## chromium disulfide (Fmm2)
LDA results
volume per atom: 15.2 Å3/atom

## thoreaulite (Ta$_{2}$SnO$_{6}$), P = 5 GPa
MACE-MPA-0 (machine-learned potential) results
volume per atom: 12.8 Å3/atom
expt.: Ta2SnO6 (Cc) at ambient pressure: volume = 12.85 Å³/atom (diffraction)